1. Y<sub>12</sub>AlSn<sub>3</sub> [#123], [110]–[001] shear strain: +1.12%: MACE-MPA-0 (machine-learned potential) total energy per atom referenced to zero strain 0.426 meV/atom, shear stress τ 0.426 GPa
2. Co<sub>3</sub>Ni<sub>5</sub>B<sub>8</sub> [#8]: DFT-r2SCAN (remark: doubtful: the average over energy may be far from the value at the Fermi level itself, and can even change the other way) mean density of states in a window of roughly ±0.4 eV centred on E<sub>F</sub> 0.469 states/eV per atom
3. Ge<sub>2</sub>H<sub>8</sub>NO<sub>2</sub>P [#14]: HISS theoretical VBM–CBM gap 4.9 eV
4. Cs<sub>2</sub>TaOBr<sub>5</sub> [#107], at p = 3 GPa: DFT (LDA) theoretical E<sub>g</sub> (direct) 1.638 eV
5. Bi<sub>2</sub>O<sub>3</sub> [#159], biaxially strained by -1.2% in the (0001) plane: DSH theoretical E<sub>g</sub> (direct) 2.675 eV; vs lab value: unstrained Bi2O3 (β, tetragonal, P-421c): band gap 2.58 eV
6. Ag2UF6 [P-62m]: DFT-r2SCAN mean atomic volume 14 Å³/atom
7. GaVO<sub>4</sub> [#88]: DFT-PBEsol lowest zone-center optical phonon frequency (negative if imaginary) 58.45 cm^-1, orientationally averaged electronic relative permittivity ε<sub>r</sub>,∞ 4.360, zero-frequency electronic refractive index (directional average) 2.088, birefringence Δn (n<sub>e</sub> − n<sub>o</sub>) -0.362
8. AgH<sub>2</sub>OCl [#51], biaxially strained by +2% in the (001) plane: PET-MAD-S 1.6 (machine-learned potential) total energy per atom referenced to zero strain 1.011 meV/atom, average in-plane stress (σ<sub>xx</sub> + σ<sub>yy</sub>)/2 (tensile > 0) 0.556 GPa
9. TaOsAgO<sub>6</sub> [#149], +2% biaxial strain in (0001), no Poisson relaxation: OFR2 theoretical VBM–CBM gap 0.0 eV
10. Cu<sub>4</sub>NiCd [#123], constrained to the Pt<sub>4</sub>NiCd lattice: MS-B86bl mean density of states in a window of roughly ±0.2 eV centred on E<sub>F</sub> 0.467 states/eV per atom
11. Sn<sub>3</sub>NbN [#221]: DFT-PBEsol lowest zone-center optical phonon frequency (negative if imaginary) -35.12 cm^-1
12. CuF<sub>2</sub> [#64]: r2SCAN+D3(BJ) (remark: not the ground state) largest atomic spin magnetic moment 0.790 μB; vs lab value: CuF2 (P21/c): ordered moment 0.75 μB (for Cu, at 1.9 K, by neutron diffraction, on a powder)
13. RbKInP [#186], constrained to the RbKNaP lattice: DFT-PBEsol (remark: doubtful: the gap is so narrow that the bands may be crossed or inverted) theoretical VBM–CBM gap 0.1 eV
14. ZrPt<sub>2</sub>Se<sub>4</sub>Te<sub>2</sub> [#156]: DFT-HSE06 (remark: doubtful: it includes the strain energy of another functional's geometry) formation energy -0.7 eV per atom
15. SrCuH<sub>4</sub> [#140]: DFT-PBEsol mean atomic volume 12 Å³/atom
16. Pd<sub>2</sub>Cu<sub>2</sub>Sn [#12], +3% biaxial strain in (001), no Poisson relaxation: DFT-PBEsol theoretical VBM–CBM gap 0.0 eV
17. Mg3Zr2TaZn3Sn3 [P-1], P-1 order with 44% unlike pairs: r2SCAN+rVV10 mean density of states in a window of roughly ±0.4 eV centred on E<sub>F</sub> 0.410 states/eV per atom
18. ScTa<sub>4</sub>Fe<sub>5</sub> [#123]: WC formation energy -0.2 eV per atom
19. ordered In<sub>0.4</sub>Al<sub>0.6</sub>P [#160], biaxially strained by -0.75% in the (10-10) plane: DFT-PBEsol electron effective mass m* 0.36 mₑ
20. Ta<sub>3</sub>WGe<sub>3</sub> [#160]: MACE-MPA-0 (machine-learned potential) formation energy 0.1 eV per atom
21. SnS<sub>2</sub> [#14]: evGW@r2SCAN theoretical E<sub>g</sub> (direct) 3.458 eV; vs lab value: SnS2 (CdI2 type, P-3m1): smallest direct gap 2.88 eV (single crystal, forbidden direct transitions, optical absorption)
22. FeRh<sub>2</sub>In [#123], parallel magnetic moments: DFT-r2SCAN net magnetic moment μ 1.1 Bohr magnetons per atom
23. Ta<sub>4</sub>IrCu<sub>3</sub> [#47]: HISS+SOC theoretical VBM–CBM gap 0.0 eV
24. SrCoHgGa<sub>2</sub> [#123]: DFT (LDA) formation energy -0.4 eV per atom